DFT results

When La8Se (space group P-62m) is calculated with DFT (PBEsol), the theoretical band gap is 0.00 eV.
When a freestanding sheet of CdI2 (cadmium(II) iodide) (+3% biaxial strain in its plane) is calculated with HSE06@PBE, the conduction band minimum below the vacuum level is 3.57 eV.
When ScAlO3 (space group R32) is calculated with MACE-MPA-0 (machine-learned potential), the C44 is 88.81 GPa, the Poisson's ratio (Voigt–Reuss–Hill average) is 0.281, the polycrystalline longitudinal elastic wave velocity v_l is 9.113 km/s, the transverse acoustic velocity v_T in polycrystalline form is 5.029 km/s and the Debye temperature Θ_D from the average sound velocity is 766.1 K. Experimentally, ScAlO3 (Pnma) has a transverse speed of sound of 4.86 km/s (polycrystal, bulk density 4.15 g/cm3). Experimentally, ScAlO3 (perovskite, Pnma) has a longitudinal speed of sound of 10.08 km/s (isotropic aggregate).
We ran HSE06@PBE on B3AsSb2 (space group P3m1) and found that its theoretical minimum direct energy gap is 1.307 eV.
We ran PBEsol+SOC on ordered Ge0.8Sn0.2 (space group I-4m2) and found that its theoretical band gap is 0.00 eV.
When GaAlAsSb (space group R3m) (+2% biaxial strain in the (0001) plane) is calculated with DFT (PBE) (remark: without LO-TO splitting), the ω_max(Γ) is 307 cm-1.
When AgInSn (space group P3m1) is calculated with TPSS (remark: doubtful: it includes the strain energy of another functional's geometry), the formation enthalpy is 0.03 eV atom⁻¹.
When ScYAl2O6 (space group P-3m1) (-2% biaxial strain in the (0001) plane) is calculated with GLLB-SC, the directionally averaged hole effective mass (harmonic mean) is 1.422 m_0.
We ran DFT (PBE) on KCuO (space group I4/mmm) and found that its conduction-band effective mass is 0.59 m_0.
When LuGa2AlO6 (space group R3) is calculated with MACE-MPA-0 (machine-learned potential) (remark: without LO-TO splitting), the ω_max(Γ) is 648 cm-1.
We ran PBE0 on CdZn4S5 (space group R3m) and found that its theoretical band gap is 3.29 eV. Experiment gives CdZn4S5 (alloy, F-43m) a band gap of 3.25 eV (film, 190 nm, optical absorption).
When NaMoO2 (space group R-3m) is calculated with r2SCAN meta-GGA, the electronic density of states near the Fermi level (within about 0.2 eV) is 0.261 states/eV per atom and the avg. Fermi velocity v_F is 6.703 10⁵ m/s.
When CsAgF3 perovskite (+0.75% uniaxial strain along [110]) is calculated with DFT (PBE), the mean atomic volume is 18.9 Å3/atom. As measured, unstrained CsAgF3 (I4/mcm) has a volume of 17.94 Å³/atom (diffraction).
We ran r2SCAN meta-GGA on osbornite (titanium mononitride) (+1.5% uniaxial strain along [001]) and found that its lowest optical-branch frequency at the BZ center (negative for an imaginary mode) is 476.5 cm-1.
When ordered InP0.4As0.6 (space group R3m) (-1.5% biaxial strain in the (11-20) plane) is calculated with GFN1-xTB (tight binding), the mean atomic volume is 27.0 Å3/atom.
We ran PET-OMat-S (machine-learned potential) on SnSi2Ge3 (space group I-4m2) (+2% biaxial strain in the (001) plane) and found that its energy relative to the unstrained structure is 5.821 meV per atom and its average in-plane stress (tensile positive) is 1.857 GPa.
We ran HSE06@PBE on Hf3Si3N8 (space group C2) (on the lattice of Si3Ge3N8) and found that its theoretical band gap is 2.59 eV.
When a freestanding sheet of WSSe is calculated with revPBE, the directionally averaged hole effective mass (harmonic mean) is 0.428 m_0.
We ran DFT (PBEsol) on CrFeHgZn (space group P4mm) (at 8 GPa) (remark: not the ground state) and found that its unit-cell edge length a is 3.060 Å, its c lattice constant is 5.901 Å, its volumetric mass density is 11.23 g/cm3 and its ⟨d_NN⟩ is 2.564 Å.
We ran rev-vdW-DF2 on MgGe2SnS5 (space group P3m1) and found that its mean atomic volume is 21.0 Å3/atom.
We ran mBJ on LiPS3 (space group C2/m) and found that its theoretical band gap is 2.65 eV.
We ran DFT-LDA on LaRh2As2 (space group P4/nmm) (-0.75% biaxial strain in the (001) plane) and found that its electronic density of states near the Fermi level (within about 0.2 eV) is 0.654 states/eV per atom.
We ran DFT (PBEsol) on CuAlPt2F12 (space group P-1) and found that its formation enthalpy is -1.86 eV atom⁻¹.
When Ba2ZrPbO6 (space group Fm-3m) (-0.75% biaxial strain in the (111) plane) is calculated with PBE0@PBE, the theoretical minimum direct energy gap is 4.812 eV.
We ran DFT (PBEsol) on CoPd (space group Pm-3m) and found that its mean atomic volume is 12.8 Å3/atom.
We ran PET-OMat-S (machine-learned potential) on InGa2N2Sb (space group I-4m2) (remark: without LO-TO splitting) and found that its ω_max(Γ) is 461 cm-1.
We ran PET-OMat-S (machine-learned potential) on CsCu4As3 (space group P4/mmm) and found that its lowest optical-branch frequency at the BZ center (negative for an imaginary mode) is 49.07 cm-1.
When cuprite copper(I) oxide is calculated with DFT (PBE), the C11 is 107.6 GPa, the C12 is 103.8 GPa and the C44 is -0.23 GPa. Experiment gives it a C11 of 121 GPa (cuprite, simple cubic, quoted earlier experiment), a C12 of 105 GPa and a C44 of 13.6 GPa (cuprite, 293 K).
We ran SevenNet-0 (machine-learned potential) on CdHgSeTe (space group Pmm2) and found that its mean atomic volume is 33.5 Å3/atom.
When MgZnSc4O8 (space group F-43m) is calculated with MACE-MPA-0 (machine-learned potential), the mean atomic volume is 12.2 Å3/atom.
When 2H delafossite copper indium oxide is calculated with DFT (PBEsol) (remark: doubtful), the K_0 is 135 GPa.
We ran DFT-LDA on tetragonal tungsten(VI) oxide (space group P4/nmm) (-3% biaxial strain in the (001) plane) and found that its mean atomic volume is 13.2 Å3/atom. Measurements on unstrained WO3 (P4/nmm) find a volume of 13.83 Å³/atom (diffraction).